DFT results

## Zn2SeO (P-4m2)
DFT-r2SCAN results
remark: doubtful
hole conductivity effective mass (directional harmonic mean): 0.664 m₀

## hexagonal Fe₆GaSn (P-6m2, No. 187), constrained to the Fe₆GaGe lattice
DFT-r2SCAN results
magnetization M: 1.8 μB per atom

## tetragonal AgCo₄Ti₅ (P4/mmm, No. 123)
DFT-PBEsol results
remark: doubtful
magnetization M: 0.3 μB per atom

## triclinic Ag₂GaS₄Sc (P1, No. 1)
DFT-HSE06 results
calculated band gap Eg: 2.9 eV

## Al5PSb4 (I-4), at 3 GPa
PET-OMAD-S (machine-learned potential) results
K0: 68 GPa

## monoclinic AgAuSn₄ (C2/m, No. 12)
PET-OMat-S (machine-learned potential) results
volume: 25 A^3/atom

## La2Ni3 (Cmce), -1% uniaxial strain along [001]
DFT (LDA) results
volume: 18 A^3/atom
measured: unstrained La2Ni3 (Cmce): volume 19.68 Å³/atom (diffraction)

## anti-rutile dititanium nitride
SevenNet-l3i5 (machine-learned potential) results
volume: 12 A^3/atom
measured: volume 12.37 Å³/atom (diffraction)

## AlB2-type CrB2 (P6/mmm)
TPSS results
magnetization M: 0.5 μB per atom

## tetragonal HgMg₄S₅ (I-4, No. 82), uniaxial [110] strain of +4.5%
DFT-r2SCAN results
volume: 23 A^3/atom

## orthorhombic La₃Mg₂O₈Y (Amm2, No. 38)
MGGAC results
calculated lowest direct bandgap: 3.274 eV

## hexagonal MgTe₂Zr (P6₃/mmc, No. 194), 2 GPa
DFT-HSE06 results
calculated band gap Eg: 0.5 eV